## (112̄0)-oriented Co₅Fe surface in P6̄m2, 3.7 Å film
GGA-PBEsol results
DOS within ~0.2 eV of E_F: 1.198 states/eV per atom
largest local magnetic moment (spin contribution): 2.885 μ_B

## AlSb in I-4m2, (100) surface, 16.3 Å film
rev-vdW-DF2 results
remark: doubtful: it includes the strain energy of another functional's geometry
surface energy γ: 0.61 J/m2

## cubic strontium titanium oxide in Pm3̄m, N substituting for O (NO), 1 in 24
GGA-PBE results
length of lattice vector a: 3.941 Å
average distance from the dopant site to its 2 nearest neighbors: 1.975 Å
lattice volume change on a per-atom basis: 0.547 %

## SnPb₄S₄Se in I4mm
GGA-PBEsol results
conduction-band effective mass: 0.34 m_0

## (101)-oriented defect stannite zinc gallium sulfide surface, 4.6 Å film
PBE+D3(BJ) results
conduction band minimum below the vacuum level: 3.98 eV

## Li3AuS2 in Ibam, (010) surface, 16.9 Å film
HSE06@PBE results
conduction band minimum below the vacuum level: 1.82 eV

## (0001)-oriented hexagonal trisodium antimonide surface, 14.2 Å film
revTPSS results
computed band gap: 0.74 eV
lab value: Na3Sb (hexagonal, Na3As type, P63/mmc): band gap 1.1 eV (n-type)

## RuBiO₃ in R3c
SevenNet-l3i5 (machine-learned potential) results
C44: 54.86 GPa
ν_H: 0.369

## cesium hexabromoplatinate(IV), (110) slab, about 8 Å thick, with I for the outermost Br
WC results
conduction band minimum below the vacuum level: 4.74 eV

## wurtzite AlAs in P63mc, (11-20) surface, 10.0 Å film
PBE+D3(BJ)-ATM results
surface energy γ: 0.86 J/m2

## (110)-oriented fluorite-type platinum dialuminide surface, 4.2 Å film
GGA-PBE results
mean nearest-neighbor separation: 2.488 Å
vertical distance between the film's topmost and bottommost nuclei: 2.015 Å
minimum nearest-neighbour distance: 2.488 Å

## boron nitride in P6̄m2, free-standing 2D crystal, 3 layers
HSE06@PBE results
conduction band minimum below the vacuum level: 0.87 eV
lab value: BN (cubic, F-43m): electron affinity -0.3 eV

## CoCuAl2 in P4/mmm, neutral Al-on-Cu antisite, 32-atom cell
GGA-PBE results
remark: doubtful
total spin magnetic moment of the cell: 3.542 μ_B

## (110)-oriented Al₂CoRu surface in P4/mmm, 8.2 Å film
GGA-PBEsol results
surface energy γ: 2.47 J/m2

## C49 titanium disilicide in Cmcm
DFT-LDA results
remark: doubtful: it includes the strain energy of another functional's geometry
formation enthalpy: -0.65 eV/atom
lab value: TiSi2 (Fddd): formation enthalpy -170 kJ/mol, or -0.59 eV per atom (give or take 0.029, by high-temperature calorimetry)

## tellurium in P4/mmm, Se substitutional (SeTe) (site 1 of 2), 12.5% Se
r²SCAN+rVV10 results
DOS within ~0.4 eV of E_F: 0.526 states/eV per atom

## germanane (germanium monohydride) in P3̄m1, free-standing 2D crystal, 3 layers
PBE0@PBE results
computed minimum direct band gap: 2.547 eV

## (001)-oriented ordered Hf₀.₅Zr₀.₅O₂ surface in P2₁/c, 5.3 Å film
HSE06@PBE results
conduction band minimum below the vacuum level: 2.55 eV

## Si₆Sn₅Ge in P31m
GGA-PBE results
remark: doubtful: it includes the strain energy of another functional's geometry
mixing enthalpy with respect to P63mc SiSn and P63mc SiGe: 8.914 meV atom⁻¹

## Mo₃TaSe₈ in Cm, free-standing 2D crystal, 2 layers
rVV10 results
computed band gap: 0.00 eV

## Nb₂CN in Pmm2, neutral Nb vacancy defect (VNb) (next to 4 C and 2 N), 32-atom cell, from the pure elements
PET-OMat-S (machine-learned potential) results
defect formation enthalpy ΔH_f: 5.06 eV

## (112̄0)-oriented IrAl surface in R3̄m, 8.4 Å film
r²SCAN results
remark: doubtful
DOS within ~0.2 eV of E_F: 0.555 states/eV per atom

## corundum-type In2O3 in R-3c, (0001) surface, 9.8 Å film
GGA-PBE results
conduction band minimum below the vacuum level: 5.10 eV
lab value: In2O3 (Ia-3): electron affinity 4.5 eV

## γ-trigermanium tetranitride in Fd3̄m, neutral Ge vacancy defect (VGe) (6-fold site), 28-atom cell
GGA-PBEsol results
remark: doubtful
total spin magnetic moment of the cell: 0.174 μ_B
largest local magnetic moment (spin contribution): 0.044 μ_B

## (111)-oriented copper surface in Fm3̄m, 12.6 Å film
r²SCAN results
remark: doubtful: it includes the strain energy of another functional's geometry
surface energy γ: 1.51 J/m2
lab value: Cu (Fm-3m): mean surface energy 1.65 J/m²

## indium monophosphide in P4/nmm, free-standing 2D crystal, 1 layer
MACE-MPA-0 (machine-learned potential) results
remark: doubtful: it includes the strain energy of another functional's geometry
energy of cleavage: -0.16 J/m2

## (010)-oriented ordered Sn₀.₅Ge₀.₅ surface in P2₁/m, 6.6 Å film, hydrogen-capped
DFT-LDA results
conduction band minimum below the vacuum level: 3.86 eV

## (100)-oriented ordered AlP₀.₂As₀.₈ surface in Imm2, 4.0 Å film
RPBE results
VBM depth below vacuum: 5.49 eV

## Al8AsP3Sb4 in R3m
GGA-PBEsol results
hole effective mass m_h* harmonically averaged over directions: 0.219 m_0
mixing enthalpy with respect to R3m Al₂AsSb and R3m Al₂PSb: 1.025 meV atom⁻¹

## ordered Cd₀.₈Zn₀.₂Se₀.₈Te₀.₂ in Cm, neutral Cd vacancy defect (VCd) (site 1 of 4), 30-atom cell
MS2 results
computed widest DOS gap near the Fermi level E_F: 0.339 eV
computed E_LUMO − E_HOMO: 0.000 eV

## BiAgSCl₂ in Cmcm
PET-OMat-S (machine-learned potential) results
formation enthalpy: -0.72 eV/atom

## face-centered cubic palladium, Ru substitutional (RuPd), 1 in 27
SevenNet-0 (machine-learned potential) results
substitution energy: 0.72 eV